Calculated properties

rhombohedral Pd2Te3 [R-3, rhombohedral] | DFT (PBEsol) | energy of formation: -0.36 eV/atom
Sc2CuInO5 [P3m1] | HSE06 hybrid DFT (remark: doubtful: it includes the strain energy of another functional's geometry) | energy of formation: -2.36 eV/atom
Al5P4Sb [R3m] | r2SCAN+D3(BJ) (remark: doubtful: it includes the strain energy of another functional's geometry) | energy of formation: -0.56 eV/atom
rhombohedral MgHg6Se5Te2 [R3m, rhombohedral] | SCAN+rVV10 (remark: doubtful: it includes the strain energy of another functional's geometry) | energy of formation: -0.28 eV/atom
monoclinic KNaThCl6 [Cm, monoclinic] | MACE-MPA-0 (machine-learned potential) | energy of formation: -2.19 eV/atom
monoclinic AlGaSSe2 [Cc, monoclinic] | HSE06 hybrid DFT | energy of formation: -0.88 eV/atom
cubic Sc4Te3Se [Fm-3m, cubic] | MS-B86bl (remark: doubtful: it includes the strain energy of another functional's geometry) | energy of formation: -1.19 eV/atom
Sc2Sb2S3Te3 [P2/m] | rev-vdW-DF2 | energy of formation: -0.91 eV/atom
monoclinic PdCrSe4 [P2/m, monoclinic] | r2SCAN+rVV10 | energy of formation: -0.48 eV/atom
orthorhombic Mo2C [Pnma, orthorhombic] | r2SCAN meta-GGA | energy of formation: -0.15 eV/atom; vs lab value: Mo2C (hexagonal, P63/mmc): formation enthalpy = -11 kcal/mol
orthorhombic Nb3Ga4 [Immm, orthorhombic] | SevenNet-0 (machine-learned potential) | energy of formation: -0.21 eV/atom
monoclinic Ni2Cu5 [C2/c, monoclinic] | r2SCAN meta-GGA | energy of formation: 0.04 eV/atom
BaCaTe2 [P4/mmm] | HSE06 hybrid DFT | energy of formation: -1.86 eV/atom
ScAuSn [Pnma] | revTPSS (remark: doubtful: it includes the strain energy of another functional's geometry) | energy of formation: -0.66 eV/atom
CoPt2Ni3Si6 [P4mm] | LAK (remark: doubtful: it includes the strain energy of another functional's geometry) | energy of formation: -0.31 eV/atom
KAu2PSe4 [I222] | r2SCAN meta-GGA | energy of formation: -0.43 eV/atom
orthorhombic YTaBi2O8 [Immm, orthorhombic] | HSE06 hybrid DFT (remark: doubtful: it includes the strain energy of another functional's geometry) | energy of formation: -2.04 eV/atom
cubic LaP2 [Fm-3m, cubic] | DFT (PBEsol) | energy of formation: -0.31 eV/atom
trigonal Ru3AgCu2 [P3m1, trigonal] | MACE-MPA-0 (machine-learned potential) | energy of formation: 0.27 eV/atom
trigonal Nb3WTi2C6 [P-3m1, trigonal] | HSE06 hybrid DFT | energy of formation: -0.67 eV/atom
trigonal Ga3AlSbAs3 [P3m1, trigonal] | BEEF-vdW | energy of formation: -0.30 eV/atom
TaCd [Cmme] | HSE06 hybrid DFT (remark: doubtful: it includes the strain energy of another functional's geometry) | energy of formation: 0.08 eV/atom
rhombohedral HfSnSi4CGe5 [R3, rhombohedral] | optB86b-vdW (remark: doubtful: it includes the strain energy of another functional's geometry) | energy of formation: 0.30 eV/atom
NiAuSn8 [C222] | DFT (PBEsol) | energy of formation: -0.15 eV/atom
trigonal Nb3Co2NiSi3 [P3m1, trigonal] | SevenNet-l3i5 (machine-learned potential) | energy of formation: -0.33 eV/atom
monoclinic NbMo2S4 [C2/m, monoclinic] | r2SCAN meta-GGA | energy of formation: -0.90 eV/atom
rhombohedral Pb4GeSe3Te2 [R-3m, rhombohedral] | r2SCAN+rVV10 | energy of formation: -0.47 eV/atom
hexagonal LaPt5 [P6/mmm, hexagonal] | r2SCAN meta-GGA | energy of formation: -0.84 eV/atom
tetragonal LaIrSiP [P4/nmm, tetragonal] | DFT (PBEsol) | energy of formation: -1.18 eV/atom
orthorhombic Fe5Cd [Cmmm, orthorhombic] | HSE06 hybrid DFT | energy of formation: 0.13 eV/atom
monoclinic TaW3SSe7 [Cm, monoclinic] | rev-vdW-DF2 | energy of formation: -0.66 eV/atom
A15 Nb3Sn [Pm-3n] | DFT (PBEsol) | energy of formation: -0.22 eV/atom; vs lab value: NbSn0.3333 (alloy, Pm-3n): formation enthalpy = -21.59 kJ/mol, or -0.1678 eV/atom (298 K, Knudsen effusion mass spectrometry at high temperature)